First-principles data

r²SCAN predicts that the (010) facet of orthorhombic Zn5S2Se2Te in Imm2 (slab thickness = 4.0 Å) has a calculated band gap of 2.3 eV. PBE predicts that the (11-20) facet of trigonal Al2AsSb in P3m1 (slab thickness = 8.4 Å) has a calculated band gap of 1.4 eV. PBE0@PBE gives the (11-20) surface of In2GaP3 in P3m1 (4.1 Å film) a calculated band gap of 3.2 eV. PBEsol predicts that the (001) facet of tetragonal intermetallic RuCu2 in I4/mmm (slab thickness = 17.5 Å) has a calculated band gap of 0.0 eV. LDA gives the (10-10) facet of hcp Ag (slab thickness = 9.9 Å) a calculated band gap of 0.0 eV. In experiments on bulk Ag (Fm-3m), the band gap is 0 eV (a metal, no gap). r²SCAN gives the (10-10) facet of wurtzite CdSe (slab thickness = 7.6 Å) a calculated band gap of 1.7 eV. Experiment gives CdSe (P63mc) a band gap of 1.75 eV (n-type). PBEsol predicts that PbMg5TeSSe4 in Cm has a calculated band gap of 1.4 eV. r2SCANh gives MgZrTiO5 in Amm2 a calculated band gap of 4.3 eV. HSE06 predicts that the (0001) facet of hexagonal intermetallic MoSn2 in P6_222 (slab thickness = 9.9 Å) has a calculated band gap of 0.0 eV. r²SCAN predicts that a (001) film of InCl (about 9 Å thick, with Au for the outermost In) has a calculated band gap of 3.0 eV. PBEsol+D3(BJ) predicts that a nanosheet of rhombohedral Sb2S3 in R-3m (3 ML) has a calculated band gap of 0.3 eV. When bulk Sb2S3 (orthorhombic, Pnma) is measured, the band gap is 1.7 eV (300 K). PBEsol gives the (11-20) surface of Sn2GeSi in R3m (8.7 Å film, hydrogen-capped) a calculated band gap of 0.8 eV. PBE gives the (11-20) facet of hexagonal KMgAs (potassium magnesium arsenide) in P6_3mc (slab thickness = 8.9 Å) a calculated band gap of 0.6 eV. r²SCAN gives orthorhombic W2GeSi3 in Amm2 a calculated band gap of 0.0 eV. GLLB-SC predicts that ZrSSe in P3m1 has a calculated band gap of 1.2 eV. As measured, ZrSSe (P-3m1) has a band gap of 1.46 eV (single crystal, n-type, approximate). r2SCAN+D3(BJ) gives a sheet of AgBiAsCl in R3m (2 layers) a calculated band gap of 0.0 eV.